We ran PBEsol on Co₂Pd₂GeSi₃ (Pm) and found that its theoretical band gap is 0.0 eV. We ran PW91 on γ-indium(II) selenide and found that its theoretical band gap is 0.3 eV. Experiment gives InSe (R3m) a band gap of 1.29 eV (γ). When Sr₂ZrTiO₆ (strontium zirconium titanium oxide) (I4/m) is calculated with HSE06, the theoretical band gap is 4.3 eV. We ran HSE06 on SiGe (Pmna) (-1% (001) biaxial strain) and found that its theoretical band gap is 0.9 eV. Measurements on Si0.5Ge0.5 (alloy, amorphous) find an optical gap of 1.43 eV (film, hydrogenated a-Si,Ge:H, about 50 at.% Ge, magnetron sputtered, Tauc plot). When ScGaAl₂N₄ (scandium gallium aluminum nitride) (Cm) (+1.6% (010) biaxial strain) is calculated with PW91, the theoretical band gap is 2.7 eV. We ran HSEsol on SnSi₂O₆ (C2) (-1.2% (010) biaxial strain) and found that its theoretical band gap is 5.0 eV. When TiSi2O6 (C2) (-0.8% uniaxial strain along [010]) is calculated with LDA, the theoretical band gap is 4.2 eV. We ran PBE0@PBE on K₃TaO₈ (potassium tantalum oxide) (I4̄2m) (under biaxial strain of +1.6% in the (001) plane, other dimensions fixed) and found that its theoretical band gap is 6.3 eV. When Ag₈SbAs₃ (Amm2) is calculated with PBE+D3, the theoretical band gap is 0.0 eV. We ran PBE0@PBE on zinc-blende BP (F-43m) and found that its theoretical band gap is 2.6 eV. In the lab, it shows a band gap of 2.2 eV (powder, optical spectroscopy). We ran PBEsol on Hf₂Ge₂PI (P4mm) (in the Hf₂Si₂PI lattice) and found that its theoretical band gap is 0.0 eV. When lonsdaleite (carbon) (P6₃/mmc) is calculated with B3PW91, the theoretical band gap is 5.2 eV. As measured, C (phase not stated) has a band gap of 5.48 eV (0 K, indirect). We ran rVV10 on Mo₃ReTe₈ (molybdenum rhenium telluride) (Pmm2) and found that its theoretical band gap is 0.0 eV. We ran PBE on rock-salt TiN (Fm-3m) (+0.5% uniaxial strain along [110]) and found that its theoretical band gap is 0.0 eV. Experiment gives unstrained TiN (rock-salt (B1), Fm-3m) a band gap of 0 eV (a metal, no gap). When RuCoSnAl intermetallic (P4mm) (+2% (001) biaxial strain) is calculated with PBE, the theoretical band gap is 0.0 eV. We ran PBE0@PBE on Ba₃Sn₂ intermetallic (P4₃2₁2) ([001] axis strained uniaxially by -0.5%) (remark: doubtful: the k-points may have missed a band edge, or a crossing of bands) and found that its theoretical band gap is 1.5 eV. We ran r2SCAN on Sr₂Zr₂Ir₄Ga intermetallic (C2/m) and found that its theoretical band gap is 0.0 eV. We ran HSEsol on SrV2O6 (Fm-3m) and found that its theoretical band gap is 0.8 eV. We ran HSE06 on a 2D form of ZrSn₃S₈ (zirconium tin sulfide) and found that its theoretical band gap is 1.7 eV. When TaTiCo₆ intermetallic (P6̄m2) is calculated with r2SCAN, the theoretical band gap is 0.0 eV. When CdZnW₂O₈ (cadmium zinc tungsten oxide) (P2) is calculated with PBE, the theoretical band gap is 2.9 eV. We ran PBE on In2TeS (Fmmm) (+2.4% shear strain between [100] and [010]) and found that its theoretical band gap is 0.0 eV. When AuCrS₂ (gold chromium sulfide) (P3̄m1) (in the AuCrSe₂ lattice) is calculated with r2SCAN+rVV10, the theoretical band gap is 0.0 eV. When GeSnBr2I2 (R3m) is calculated with LDA, the theoretical band gap is 1.7 eV. When a 2D form of TiZrBi₂Br₂ (titanium zirconium bismuth bromide) is calculated with PBE, the theoretical band gap is 0.0 eV. When WO₂ (tungsten(IV) oxide) (P6₃/mmc) is calculated with HSE06@PBE, the theoretical band gap is 1.9 eV. We ran revPBE on Pb₂SeS (P4/mmm) and found that its theoretical band gap is 0.2 eV. In the lab, PbS0.5Se0.5 (alloy, Fm-3m) shows a band gap of 0.33 eV (300 K). We ran PBE on PdBrI (R3m) and found that its theoretical band gap is 0.0 eV. When ZrMoCo₄ intermetallic (F4̄3m) is calculated with PBE+rVV10L, the theoretical band gap is 0.0 eV. When SnGeS4 (P2/m) is calculated with GW (G0W0 from PBE), the theoretical band gap is 1.5 eV. We ran revPBE on CdGa₂SnO₆ (cadmium gallium tin oxide) (P3̄m1) and found that its theoretical band gap is 0.0 eV. When PbMgF₄ (lead magnesium fluoride) (Pmn2₁) is calculated with HSE06@PBE, the theoretical band gap is 5.8 eV.